First-principles data

## NbSbF (space group R3m)
DFT (PBEsol) results
lattice constant a: 3.044 angstrom
lattice parameter c: 22.30 angstrom
density: 6.506 g/cm^3
nearest-neighbor distance averaged over all atoms: 2.467 angstrom
minimum interatomic distance: 2.235 angstrom

## Co4NbTa (space group F-43m, cubic), point defect Ni_{Co}, 1 in 16
SevenNet-l3i5 (machine-learned potential) results
energy of substitution: -0.07 eV

## IrPd (space group P4/mmm), (110) surface, 9.7 Å film
DFT (PBE) results
WF: 5.24 eV

## Pb2ZrTiO6 (lead zirconate titanate 50/50) (space group P4mm, tetragonal), neutral point defect V_{Pb} (site 2 of 2), 30-atom cell, from the pure elements
DFT (PBE) results
formation energy: 4.59 eV

## TiTaS2Se2 (space group C2/m, monoclinic), 2D sheet, 2 layers
DFT (r2SCAN) results
calculated energy gap: 0.00 eV

## L21 Ni2MnSb, point defect Al_{Ni}, 1 in 16
DFT (PBEsol) results
energy of substitution: 1.28 eV

## ZrTiN2 (space group R-3m), (11-20) surface, 6.2 Å film
DFT (PBEsol) results
remark: doubtful
DOS within ~0.2 eV of EF: 0.513 states/eV per atom

## ZnCd2Te3 (space group I-4m2, tetragonal), (100) surface, 9.0 Å film
DFT (PBEsol) results
surface energy σ: 0.29 J/m^2

## TiNb2HfSi4 (space group R3m, rhombohedral), neutral point defect V_{Si} (next to 3 Hf and 3 Ti), 32-atom cell
DFT (r2SCAN) results
average outward displacement of the defect's nearest neighbors: 0.035 angstrom
displacement d_max of the most displaced host atom: 0.070 angstrom

## fcc Ir (space group Fm-3m)
PET-OMAD-S (machine-learned potential) results
bulk modulus B0: 386 GPa
experiment: bulk modulus = 355 GPa

## SnSi2Ge3 (space group Pmn21), (100) surface, 8.1 Å film, hydrogen-capped
DFT (PBEsol) results
surface energy γ relative to the bulk crystal and gas-phase H2: 0.265 J/m^2

## ZnHgS2 (space group P3m1, trigonal)
DFT-LDA results
electron effective mass m*: 0.07 m_0

## K3CsSe5S (space group P1, triclinic)
DFT (PBEsol) results
density: 3.731 g/cm^3
nearest-neighbor distance averaged over all atoms: 2.733 angstrom
lattice constant a: 6.436 angstrom
unit-cell edge length b: 6.519 angstrom
lattice parameter c: 7.582 angstrom
average nearest-neighbor distance for selenium atoms: 2.378 angstrom

## CdBaSbF (space group P4/nmm, tetragonal), (100) surface, 9.1 Å film
HSE06@PBE results
CBM depth below vacuum: 2.12 eV

## MoW2S6 (space group Cm, monoclinic), 2D sheet, 1 layer
DFT (PBEsol) results
CBM depth below vacuum: 3.85 eV

## GaB2N3 (space group Imm2)
DFT (PBEsol) results
enthalpy of formation: -0.92 eV atom⁻¹